{"compound": "alpha-Si3N4", "method": "PBEsol", "remark": "doubtful", "hole mass (harmonic mean over directions) [m_e]": 1.373}
{"compound": "tetragonal Ca2SrPBi", "space_group": "P4/mmm", "method": "LDA", "remark": "without LO-TO splitting", "highest zone-center phonon frequency [cm⁻¹]": 306}
{"compound": "trigonal YAgOTe", "space_group": "P3m1", "method": "PBEsol", "lattice constant a [Å]": 4.010, "lattice constant c [Å]": 6.435, "density [g/cm³]": 6.309, "mean distance to the nearest neighbour [Å]": 2.363}
{"compound": "trigonal LaLuSc2O6", "space_group": "P-3m1", "method": "PBEsol0", "calculated band gap [eV]": 5.6}
{"compound": "tetragonal RuCoSi2", "space_group": "P4/mmm", "system": "at 9 GPa", "method": "PW91", "volume [Å³ per atom]": 11}
{"compound": "tetragonal Ca2ZnN2", "space_group": "I4/mmm", "system": "on the lattice of Sr2ZnN2", "expt.": "unstrained Ca2ZnN2 (crystalline Ca2ZnN2, I4/mmm): band gap = 1.6 eV (powder)", "method": "HSE06", "calculated band gap [eV]": 1.6}
{"compound": "trigonal Hf3S4Se2", "space_group": "P3m1", "method": "B3LYP", "calculated smallest direct gap [eV]": 2.517}
{"compound": "monoclinic InGa3Al2P6", "space_group": "Cm", "system": "+0.8% biaxial strain in the (100) plane", "method": "PET-OMAD-S (machine-learned potential)", "energy relative to the unstrained cell [meV/atom]": 1.466, "mean in-plane stress, positive in tension [GPa]": 1.334}
{"compound": "trigonal Nb2VCN2", "space_group": "P-3m1", "method": "SevenNet-0 (machine-learned potential)", "elastic constant C44 [GPa]": 94.07, "Poisson's ratio (Hill average)": 0.383, "longitudinal speed of sound in a polycrystal [km/s]": 7.429, "transverse speed of sound in a polycrystal [km/s]": 3.234, "elastic Debye temperature [K]": 496.4}
{"compound": "trigonal In2AlP3", "space_group": "P3m1", "system": "+0.8% uniaxial strain along [0001]", "method": "GLLB-SC", "calculated band gap [eV]": 2.0}
{"compound": "rhombohedral Fe2CoNi2", "space_group": "R-3m", "method": "LDA", "density of states within about 0.2 eV of the Fermi level [states/eV per atom]": 1.414, "spin polarisation near the Fermi level [%]": -23.47, "largest spin moment on one atom [μB]": 2.196}
{"compound": "tetragonal Cs2Ag2TiSe4", "space_group": "P42/mcm", "method": "PET-MAD-S 1.6 (machine-learned potential)", "bulk modulus [GPa]": 24}
{"compound": "wurtzite CdS", "system": "-2.4% uniaxial strain along [11-20], other dimensions held", "method": "PBEsol", "lowest optical phonon at the zone centre (negative if imaginary) [cm⁻¹]": 35.98}
{"compound": "CdHgSTe", "space_group": "R3m", "method": "PBE", "bulk modulus [GPa]": 39}
{"compound": "tetragonal SnCd2Se3", "space_group": "I4/mmm", "system": "+2.4% biaxial strain in the (100) plane", "method": "PBE", "lattice constant c [Å]": 17.86, "density [g/cm³]": 6.254, "mean distance to the nearest neighbour [Å]": 2.905, "shortest distance from Se to its first shell of neighbours [Å]": 2.888, "longest distance from Se to its first shell of neighbours [Å]": 3.024, "strain normal to the (100) plane [%]": -2.087}
{"compound": "CdZn2S2Se", "space_group": "P3m1", "method": "PBEsol", "hole mass (harmonic mean over directions) [m_e]": 0.274}